- orthorhombic Cd₂O₄Pt in Cmmm: HSE06 (remark: doubtful) theoretical minimum direct band gap 1.722 eV
- rhombohedral COTe in R3m: HSE06+D3 density 2.851 g/cm³, average nearest-neighbor distance ⟨d_NN⟩ 1.413 Å, a-axis lattice constant 7.055 Å, unit-cell parameter c 6.308 Å, average distance from the Te site to the atoms in its nearest-neighbour shell 1.926 Å
- monoclinic Ag₂BiGaGeO₆ in C2: DD-RSH-CAM theoretical electronic band gap 4.16 eV
- orthorhombic O₄S₃Y₄ in Amm2: HSE06 cell volume per atom 16.8 Å3/atom
- cubic AlGaIr₂ in Fm-3m: TM cell volume per atom 13.5 Å3/atom
- monoclinic Bi₃O₁₄SbSr₄ in C2/m: PBEsol electron band mass 0.27 m₀
- tetragonal Pd₇V in I4/mmm, +1% (110) biaxial strain: r2SCAN (remark: doubtful: the average over energy may be far from the value at the Fermi level itself, and can even change the other way) near-Fermi-level density of states (DOS, window half-width ≈ 0.2 eV) 0.917 states/eV per atom
- monoclinic Ca₃CuRh in P2₁/m, under biaxial strain of +1.6% in the (100) plane, other dimensions fixed: AM05 (remark: doubtful) near-Fermi-level density of states (DOS, window half-width ≈ 0.2 eV) 0.365 states/eV per atom
- monoclinic C₃H₉ClSi in P2₁/m, under biaxial strain of +3% in the (100) plane, other dimensions fixed: optB88-vdW theoretical minimum direct band gap 5.800 eV
- orthorhombic Ag₂BaMnS₄ in I222: HSE06 near-Fermi-level density of states (DOS, window half-width ≈ 0.2 eV) 0.206 states/eV per atom, spin polarization near the Fermi level 68.01 %, maximum local spin moment 3.600 μB
- trigonal Ir₂PtSi₂ in P-3m1: LDA near-Fermi-level density of states (DOS, window half-width ≈ 0.2 eV) 0.492 states/eV per atom
- TlCoF6 in R-3: PET-OMat-S (machine-learned potential) cell volume per atom 13.6 Å3/atom
- rhombohedral F₃FeH₆O₃ in R3m: PET-OMat-S (machine-learned potential) (remark: not the ground state; doubtful: it relaxed to a cell whose proportions differ from the given one's by over 8%) compression modulus 32 GPa
- CsNaInBi in R3m: r²SCAN+D4 reciprocal of the direction-averaged inverse hole effective mass 0.392 m₀
- cubic CuPRu in F-43m: PBEsol compression modulus 210 GPa
- hexagonal W₂Zr in P6₃/mmc, with the lattice vectors of TiW₂: PBEsol compression modulus 294 GPa
- monoclinic Au₃Ni₄ in C2/m, without spin polarization: TM (remark: doubtful: it includes the strain energy of another functional's geometry) energy with respect to the ferromagnetically initialized state 25.78 meV per Ni atom
- orthorhombic GePb₆Sn in Pmm2, under 0.5 GPa pressure: OFR2 near-Fermi-level density of states (DOS, window half-width ≈ 0.2 eV) 0.266 states/eV per atom
- monoclinic CCl₂Eu₂N₂ in C2/m: r2SCAN maximum local spin moment 6.585 μB
- La3Te4 in I-43d: vdW-DF2 (remark: doubtful: it includes the strain energy of another functional's geometry) formation energy per atom -1.46 eV per atom
- cubic titanium disulfide in Fd-3m: LDA+U cell volume per atom 18.6 Å3/atom; vs measured: TiS2 (C2/m): volume 39.12 Å³/atom (diffraction)
- monoclinic ZrSe₃ (zirconium triselenide) in P2₁/m, +2% (001) biaxial strain: HSE06+D3(BJ) theoretical electronic band gap 1.26 eV; vs measured: unstrained ZrSe3 (ZrSe3 type, P21/m): optical gap 1.25 eV
- rhombohedral HfMo₂N₅Ti₂ in R-3m: PBEsol cell volume per atom 9.9 Å3/atom
- C₁₂Mg, two-dimensional structure: r2SCAN a-axis lattice constant 4.312 Å, average nearest-neighbor distance ⟨d_NN⟩ 1.504 Å, thickness t measured between outermost atomic centres 3.724 Å
- rhombohedral C₆H₁₈B₃Cl₆N₃Pb₃ in R3c: rVV10 lowest optical phonon frequency at Γ (imaginary shown as negative) 28.72 cm^-1
- Ta11Cr in Cmmm, +2.4% biaxial strain in the (001) plane, other dimensions held: SCAN+rVV10 near-Fermi-level density of states (DOS, window half-width ≈ 0.4 eV) 1.296 states/eV per atom
- hexagonal LaRhZn in P-62m: SevenNet-0 (machine-learned potential) shear modulus (VRH average) 15.68 GPa, modulus of elasticity (Hill average) 44.29 GPa, C11 95.22 GPa, C12 67.68 GPa, C13 83.05 GPa, C33 121.5 GPa
- tetragonal RbSnTe₂ in I4/mcm: SevenNet-l3i5 (machine-learned potential) lowest optical phonon frequency at Γ (imaginary shown as negative) -54.96 cm^-1
- trigonal Ge₂MgSSe₂ in P-3m1: r2SCAN (remark: without LO-TO splitting) highest phonon wavenumber at q = 0 (without LO–TO splitting) 279 cm^-1
- Ir2Ni4In2C in P4/mmm: LDA near-Fermi-level density of states (DOS, window half-width ≈ 0.2 eV) 0.403 states/eV per atom
- antifluorite magnesium silicide: PBEsol (remark: doubtful: the gap is so narrow that the bands may be crossed or inverted) theoretical minimum direct band gap 1.891 eV; vs measured: smallest direct gap 2.1 eV (fluorite, Γ15 to Γ1 transition, from optical spectra)
- trigonal Cd₂Sb₂Zn in P3m1: optB88-vdW theoretical electronic band gap 0.00 eV